The (01-15) facet of corundum (Al2O3) was studied in r²SCAN+rVV10, where its surface energy γ equals 2.52 J m⁻². Measurements on Al2O3 (R-3c) find a mean surface energy of 1 J/m² (from equilibrium with liquid nickel, sessile drop).

CsGeB3O7 in Pna21 was studied in r2SCAN meta-GGA, where its compression modulus equals 34 GPa.

Within linear response in PBEsol, La2Pt8As in Amm2 is found to have a dimensionless e-ph coupling constant of 0.27.

BaGa(BO3)F2 in P63/m was studied in r2SCAN meta-GGA, where its G-modulus equals 43 GPa and its Young's modulus equals 109 GPa.

The (321) surface of SrLa2Se4 in I-42d was studied in r2SCAN meta-GGA, where its surface energy γ equals 0.64 J m⁻².

MgZnTeS in P3m1 was studied in r²SCAN+rVV10, where its ρ equals 4.07 g/cm^3, its decomposition energy (negative if stable) equals 77 meV per atom and its cohesive energy per atom equals 3.31 eV atom⁻¹.

InSb2S3 in P-3m1 was studied in r²SCAN+rVV10, where its T_vis (daylight, 10 nm thick film) equals 29 %, its negative of the ratio of the real to the imaginary part of the permittivity at 1550 nm equals 0.00, its reflectance at 1550 nm equals 34 % and its polarization-dependent reflectance difference (1550 nm) equals 2 points.

K2SiAs2 in Ibam was studied in HSE06 hybrid DFT, where its calculated min. direct gap equals 2.09 eV and its calculated electronic band gap Eg with SOC included equals 1.70 eV.

Within r2SCAN meta-GGA, Zr4RuPd in P4/mmm is found to have a V/N of 19.5 Å³ per atom.

Within r²SCAN+rVV10, In2TeS4 in I4/m is found to have a r2SCAN phonon thermal conductivity in the a direction at 300 K from Boltzmann transport theory of 3.97 W/mK, a κL along b at 300 K (r2SCAN, phonon BTE) of 3.97 W/mK, a lattice thermal conductivity along [001] at 300 K obtained by solving the BTE with r2SCAN force constants of 4.54 W/mK, a thermal-conductivity-weighted median phonon mean free path at 300 K from r2SCAN BTE calculations of 49.6 nm, an average LTC at 300 K excluding isotope scattering, from r2SCAN Boltzmann transport calculations of 4.18 W/mK and a four-phonon scattering fraction for heat-carrying modes at 300 K from the Boltzmann transport equation with r2SCAN of 9.6 %.

Within r2SCAN meta-GGA, SrNi5As3 in Cmcm is found to have a highest zone-centre vibrational wavenumber excluding the longitudinal-optical (LO) shift of 306 cm⁻¹, a lowest optical phonon frequency of 55 cm⁻¹ and a frequency of Sr vibrating in phase with its periodic images of 117.4 cm⁻¹.

Fe6Ti4O15 in P-1 was studied in r²SCAN+U, where its V/N equals 10.5 Å³ per atom.

Within r2SCAN meta-GGA, Si(CN2)2 in Pn-3m is found to have an ion-clamped dielectric constant (r²SCAN) of 2.47.

Ba2InO3Cl in P4/nmm (temperature: 600, bands: hse06, carriers: holes, doping: 19) was studied in AMSET without the carriers' screening of phonons (r²SCAN's bands fitted to HSE06's, with spin-orbit coupling), where its μh (AMSET, 600 K) equals 3 cm² V⁻¹ s⁻¹, its hole drift mobility along the second-best axis at T = 600 K from AMSET equals 4 cm² V⁻¹ s⁻¹, its relative contribution of polar optical phonons to hole scattering in the pure crystal at 600 K equals 99 %, its intrinsic hole–polar-phonon scattering rate at 600 K equals 728.0 per ps, its μh (p = 10¹⁹ cm⁻³, 600 K, AMSET) equals 3 cm² V⁻¹ s⁻¹ and its AMSET-predicted p-type electrical conductivity at a carrier density of 10¹⁹ cm⁻³ and T = 600 K equals 4 S/cm.

Within r2SCAN meta-GGA, YCoGe2 in Cmcm is found to have a highest zone-centre vibrational wavenumber excluding the longitudinal-optical (LO) shift of 321 cm⁻¹, a lowest optical phonon frequency of 45 cm⁻¹ and a frequency of Y vibrating in phase with its periodic images of 127.2 cm⁻¹.

Cu2ZnGeTe2S2 in C2 was studied in r²SCAN with independent particles and HSE06's gap, at long wavelengths, where its zero-frequency birefringence at the independent-particle level equals 0.251 and its independent-particle refractive index in the long-wavelength limit equals 3.15.

CuNi2TeO6 in P1 was studied in r²SCAN+U (remark: the magnetic order is undecided), where its maximum local magnetic moment equals 1.68 μ_B, its saturation magnetization equals 0.11 T and its magnetic energy difference ΔE = E_other − EFM (lowest-energy other order) equals -15 meV per magnetic atom.

NdAgTe2 in P-421m was studied in r²SCANh, where its electronic dielectric constant equals 8.88, its min ω_opt(Γ) equals 39 cm⁻¹ and its maximum phonon frequency ω_max at Γ (with NAC) equals 175 cm⁻¹.

Zr3Al3C in Fd-3m was studied in r2SCAN meta-GGA, where its G-modulus equals 84 GPa and its Young's modulus equals 209 GPa.

Within the Bethe-Salpeter equation for an X-ray absorption spectrum (on r²SCAN's bands), SrBiO2Br in Cmcm is found to have a BSE-calculated cross-section σ at the first peak of the oxygen K-edge NEXAFS spectrum of 2.37 Mb.

Within HSE06 hybrid DFT, BiRhO3 in Pnma is found to have a calculated min. direct gap of 1.99 eV and a calculated electronic band gap Eg with SOC included of 1.67 eV. In experiments on it, the band gap is 1.3 eV (powder, diffuse reflectance).

K2NiF4-type Ca2GeO4 was studied in r²SCAN0, where its calculated min. direct gap equals 7.14 eV, its ρ equals 4.50 g/cm^3 and its decomposition energy (negative if stable) equals 97 meV per atom. Measurements on it find a density of 4.42 g/cm³ (K2NiF4 type, 298 K, X-ray density, X-ray powder diffraction).

Within r2SCAN meta-GGA, ScInS3 in Cmc21 is found to have a λ (r2SCAN, electron doping of 0.05 e/atom) of 0.42, a logarithmic average phonon frequency ω_log at a doping of 0.05 electrons per atom in r2SCAN of 13.4 meV, a r2SCAN superconducting transition temperature from anisotropic theory with 0.05 added electrons per atom of 0.6 K and a r2SCAN superconducting transition temperature at a doping of 0.05 electrons per atom of 0.6 K.

a (100)-oriented La3Re2O10 surface in C2/m was studied in r2SCAN meta-GGA, where its surface energy γ equals 0.83 J m⁻².

Within HSE06 hybrid DFT, Bi3ScO6 in R-3 (remark: with a line 94% as strong at 310 cm⁻¹) is found to have a ν (strongest IR line, HSE06) of 146 cm⁻¹.

Within HSE06 hybrid DFT, Li2CN2 in I4/mmm is found to have a calculated min. direct gap of 4.88 eV.

Within Boltzmann equation in r²SCAN+rVV10, CdBe4Te5 in I-4 (temperature: 300) is found to have an average lattice thermal conductivity at 300 K from the Boltzmann transport equation with r2SCAN of 11.72 W/mK, a lowest principal lattice thermal conductivity at 300 K from the phonon Boltzmann equation with r2SCAN force constants of 11.26 W/mK, a lattice thermal conductivity anisotropy ratio κ_max/κ_min at 300 K (BTE, r2SCAN) of 1.06, an average relative linewidth ⟨Γ/ω⟩ at 300 K from the r2SCAN phonon Boltzmann equation of 0.57 % and a fractional contribution of intermode tunnelling to κph at T = 300 K from the phonon Boltzmann equation in r2SCAN of 0.70 %.

Within HSE06, of the electrons alone, at long wavelengths, Sr3Ga3Ge2TaO14 in P321 is found to have a birefringence of 0.054 and an optical refractive index of 1.793.

Cu2CdCl4 in I-42m (temperature: 300) was studied in Boltzmann equation in r²SCAN, where its average relative linewidth ⟨Γ/ω⟩ at 300 K from the r2SCAN phonon Boltzmann equation equals 22.52 %.

Within Meep, on r²SCAN+rVV10, As4Te3 in R-3m is found to have a wire grid polarizer contrast ratio at 193 nm of 9.7 dB and a TM transmittance of the wire-grid polarizer at 193 nm of 23 %.

CsTlSiSe3 in C2/m was studied in HSE06 hybrid DFT, where its calculated band gap Eg equals 2.72 eV.

Within an independent-particle absorption spectrum with spin-orbit coupling (r²SCAN, with HSE06's shift), TeSe2 in C2 (gap: HSE06, wavelength: 589, thickness: 500) is found to have a calculated absorption onset offset E_onset − Eg including SOC of 0.14 eV, a n(589 nm) with SOC of 5.89 and a birefringence at 589 nm with SOC of 0.540.